* GaAl4P2Sb3 (space group Cm), As substituting for P (site 1 of 2), 1 in 6: PBE+D3 calculated widest DOS gap near the Fermi level E$_F$ 0.300 eV, calculated energy gap between occupied and unoccupied states 0.300 eV
* LaYAl$_2$O$_6$ (space group No. 155): HSE06@PBE calculated widest DOS gap near the Fermi level E$_F$ 6.679 eV, calculated energy gap between occupied and unoccupied states 6.679 eV
* GaAl5N6 (space group P31m): HSE06@PBE calculated widest DOS gap near the Fermi level E$_F$ 4.948 eV, calculated energy gap between occupied and unoccupied states 4.948 eV
* Mg2SiO4 (space group Fd-3m), neutral F interstitial, 28-atom cell: HSE06@PBE (remark: doubtful) calculated widest DOS gap near the Fermi level E$_F$ 3.535 eV [observed: undoped Mg2SiO4 (forsterite, Pnma): band gap = 7.8 eV]
* Be$_3$CdO$_4$ (space group No. 6), Ag substituting for Cd, 1 in 4: LDA calculated widest DOS gap near the Fermi level E$_F$ 1.459 eV, calculated energy gap between occupied and unoccupied states 0.000 eV
* matlockite-type BaFBr (space group P4/nmm): HSE06@PBE calculated widest DOS gap near the Fermi level E$_F$ 5.982 eV, calculated energy gap between occupied and unoccupied states 5.982 eV [observed: band gap = 8.3 eV (excitation spectrum threshold)]
* tetragonal Zn$_3$P$_2$, neutral interstitial H atom, 40-atom cell: r2SCAN calculated widest DOS gap near the Fermi level E$_F$ 0.773 eV, calculated energy gap between occupied and unoccupied states 0.000 eV [observed: undoped Zn3P2 (P42/nmc): band gap = 1.5 eV (300 K, direct)]
* Ba$_2$TiMnO$_6$ (space group No. 225), Pb substituting for Ba, 1 in 8: PBEsol (remark: not the ground state) calculated widest DOS gap near the Fermi level E$_F$ 0.877 eV, calculated energy gap between occupied and unoccupied states 0.877 eV